formula & space group & theory & K$_{0}$ [GPa] & experiment \\
\hline
Co$_{3}$Al$_{2}$Si$_{3}$O$_{12}$ garnet & - & PBE+U & 162 & - \\
paraelectric RbH$_{2}$PO$_{4}$ & I$\bar{4}$2d & DFT-LDA & 37 & - \\
wurtzite InN & P6$_{3}$mc & LAK & 134 & bulk modulus 125.5 GPa (powder, x-ray diffraction in a diamond-anvil cell) \\
delafossite CoPdO$_{2}$ & R$\bar{3}$m & PET-OMat, Reuss's bound at 300 K, on a structure that the potential relaxed and DFT didn't & 162 & bulk modulus 224 GPa (delafossite, 3rd-order Birch-Murnaghan fit, high-pressure XRD) \\